sulvanite Cu3NbSe4 (P-43m): theory against experiment

Direct gap: calculated: r2SCAN 1.98 eV; HSE06 with spin-orbit coupling, on the r2SCAN structure 2.71 eV; LC-ωPBE, on the r2SCAN structure 7.28 eV; PBEsol 1.79 eV; optB86b-vdW 1.76 eV; r2SCAN+D4 1.97 eV; HSE06 2.74 eV; rVV10 1.68 eV; B3LYP 3.13 eV; HSE06, on the r2SCAN structure 2.74 eV; AM05 1.84 eV; revPBE+D3 1.70 eV; PBE0 3.50 eV; PBE 1.79 eV | measured: 2.45 eV (smallest direct gap, powder, optical absorption)
Lattice constant a: calculated: PBE 5.726 Å; BLYP 5.89 Å; LDA 5.511 Å; OFR2 5.601 Å; PBE+D3 5.576 Å; r2SCAN 5.663 Å; optB88-vdW 5.68 Å; revPBE 5.804 Å; r2SCAN0 5.702 Å; vdW-DF3-opt2 5.624 Å; HSE06 5.741 Å; PBE0 5.734 Å; PBEsol 5.595 Å; vdW-DF2 5.893 Å | measured: 5.655 Å (powder XRD); 5.654 Å (powder); 5.638 Å (X-ray diffraction)
Band gap: calculated: LDA 1.31 eV; HSE06 2.20 eV; r2SCAN0, on the r2SCAN structure 3.03 eV; PBEsol 1.33 eV; PBE 1.37 eV; HISS 2.41 eV; HSE06+D3 2.17 eV; AM05 1.38 eV; PBEsol+DMFT at 600 K with a fixed double counting, paramagnetic, on the r2SCAN structure 1.40 eV; CAM-B3LYP, on the r2SCAN structure 4.84 eV; BLYP 1.36 eV; r2SCAN 1.54 eV; an optimally tuned hybrid with spin-orbit coupling 2.45 eV; PBE0, on the r2SCAN structure 2.90 eV | measured: 2.13 eV (optical); 2.14 eV (powder, optical absorption); 2.17 eV (optical gap, from a Tauc plot for direct transitions, at an unstated temperature, by diffuse reflectance, on a powder)